Co₃I₁₄Li₆ (P-1, No. 2)
functional: r2SCAN+rVV10
calculated least direct gap: 1.12 eV

CsLaS₄Si (P2₁2₁2₁, No. 19)
functional: HSEsol
calculated least direct gap: 3.86 eV
density: 3.65 g/cm³
energy above competing phases: -59 meV/atom
observed: CsLaS4Si (orthorhombic): density = 3.659 g/cm³ (single crystal, calculated from X-ray cell)

Cs₂O₁₁V₄ (C2, No. 5)
functional: r2SCAN+rVV10
calculated least direct gap: 2.29 eV

B₂O₃ (Cm, No. 8)
functional: HSE06
calculated least direct gap: 7.82 eV
density: 1.87 g/cm³
observed: B2O3 (amorphous): density = 1.844 g/cm³ (298 K, glass, 18-25 C)

Ag₂F₆Si (P-3m1, No. 164)
functional: HSE06
calculated least direct gap: 4.70 eV

PbPtS₃ (Pnma, No. 62)
functional: HSE06
calculated least direct gap: 1.23 eV

Sr3Pb3Fe2O12 (R3)
functional: r2SCAN+U
calculated least direct gap: 0.28 eV

AgBr₂Cs₂I (Pnma, No. 62)
functional: HSEsol
calculated least direct gap: 3.79 eV
calculated band gap with spin-orbit coupling: 3.56 eV
density: 4.54 g/cm³
energy above competing phases: 16 meV/atom
observed: optical gap = 3.53 eV (powder, UV-vis spectrum)

CaCl₃Cs (P6₃/mmc, No. 194)
functional: r2SCAN+rVV10
calculated least direct gap: 5.99 eV

BaAgSb (P-6m2)
functional: HSE06
calculated least direct gap: 0.91 eV

IO₃Tl (R3m, No. 160)
functional: HSE06
calculated least direct gap: 3.67 eV

CaAs (P-62m)
functional: HSE06
calculated least direct gap: 1.58 eV

CrBO3 (R-3c)
functional: PBE
calculated least direct gap: 1.60 eV

BiCsO₆Te (P312, No. 149)
functional: HSE06
calculated least direct gap: 3.15 eV

CuO₆Si₂Sr (P-1, No. 2)
functional: r²SCAN
calculated least direct gap: 2.03 eV

ErNaTe₂ (R-3m, No. 166)
functional: HSE06
remark: 4f levels left out
calculated least direct gap: 3.09 eV

FFe₂O₄Si (C2/m, No. 12)
functional: r2SCAN+U
calculated least direct gap: 1.59 eV

CsF₆K₂Rh (R3m, No. 160)
functional: r²SCAN
calculated least direct gap: 2.78 eV

Cs₂F₅KRb₂ (P4₂/m, No. 84)
functional: HSE06
calculated least direct gap: 7.31 eV

F₆TiTl₂ (P-3m1, No. 164)
functional: HSE06
calculated least direct gap: 5.79 eV
density: 6.09 g/cm³
energy above competing phases: -20 meV/atom

LiNiO₂ (P2₁/c, No. 14)
functional: r2SCAN+U
calculated least direct gap: 1.09 eV
observed: LiNiO2 (R-3m): band gap = 0.4 eV (powder)

GaHfS₃ (P3m1, No. 156)
functional: HSE06
calculated least direct gap: 2.35 eV

NbO₈Rb₃ (I-42m, No. 121)
functional: HSE06
calculated least direct gap: 4.81 eV

AlLi₂RhS₄ (P-3m1, No. 164)
functional: HSE06
calculated least direct gap: 2.59 eV